Simulation summary

crystal; symmetry; expt.; theory; remark; highest-frequency Γ mode without LO–TO splitting [cm-1]
ordered Ga0.5Al0.5N; P3m1; -; B3LYP; without LO-TO splitting; 717
BaYTiN3; C2/c; -; HSEsol; without LO-TO splitting; 771
ZnMo3Se4; P1; -; r²SCANh; without LO-TO splitting; 323
B3O2F5; P21/c; -; r2SCAN meta-GGA; without LO-TO splitting; 1480
LiCaPO4; P31c; -; r2SCAN meta-GGA; without LO-TO splitting; 1142
ordered CuBTe0.5Se1.5; P2_1; -; HSE06 hybrid DFT; without LO-TO splitting; 637
gadolinium metaborate; P-6c2; -; r2SCAN meta-GGA; without LO-TO splitting; 1533
Sc(C2H3O3N2)(OH)F; P2_1; -; HSE06 hybrid DFT; without LO-TO splitting; 3752
delafossite cuprous ferrite; R-3m; highest zone-centre phonon = 692.3 cm⁻¹ (rhombohedral delafossite, single crystal, Raman spectroscopy); r²SCAN+U; without LO-TO splitting; 687
CdVO3; P-1; -; r²SCAN+U; without LO-TO splitting; 703
Al7O3(PO4)5; P1; -; r2SCAN meta-GGA; without LO-TO splitting; 1274
AuGaS2; Ibam; -; r²SCANh; without LO-TO splitting; 397
NaAlO2; Pbca; -; r2SCAN meta-GGA; without LO-TO splitting; 901
MgGa(CN2)2F; P-1; -; r²SCANh; without LO-TO splitting; 2199
BaTi(CN2)F4; C2/m; -; r²SCANh; without LO-TO splitting; 2095
HBO2; P1; -; r2SCAN meta-GGA; without LO-TO splitting; 3389
Ca2Zr7O16; P1; -; r2SCAN meta-GGA; without LO-TO splitting; 766
ordered In0.875Al0.125As; F-43m; -; r²SCAN+rVV10; without LO-TO splitting; 322
β-vanadium(V) oxide; -; highest zone-centre phonon = 1017 cm⁻¹ (powder, Raman spectroscopy); r²SCAN+rVV10; without LO-TO splitting; 1100
GdFeO3; P63cm; GdFeO3 (Pnma): highest zone-centre phonon = 640.5 cm⁻¹ (powder, 80 K, Raman); r²SCAN+U; without LO-TO splitting; 709
lithium indium oxide; Pna2_1; -; r2SCAN meta-GGA; without LO-TO splitting; 623
K7BaHfNb7O24; R3m; -; r2SCAN meta-GGA; without LO-TO splitting; 890
Cu3SiSe3; R-3; -; r²SCANh; without LO-TO splitting; 482
Ca3CdO4; Pm-3m; -; r2SCAN meta-GGA; without LO-TO splitting; 391
Li2Sr4(O2)5; C2/m; -; r²SCANh; without LO-TO splitting; 962
beta-iron(II) sulfate; -; -; r²SCAN+U; without LO-TO splitting; 1208
ZnBe2N2; I4/mmm; -; r²SCANh; without LO-TO splitting; 918
Zn(NH2)F; Pna2_1; -; r2SCAN meta-GGA; without LO-TO splitting; 3501
kyanite (Al2SiO5); -; -; PBE0; without LO-TO splitting; 1028
TiTa2O4N2; P-1; -; r²SCANh; without LO-TO splitting; 844
NaSrP; P-62m; -; r²SCAN+rVV10; without LO-TO splitting; 252
rhombohedral BiAlO3; R3c; -; r2SCAN meta-GGA; without LO-TO splitting; 743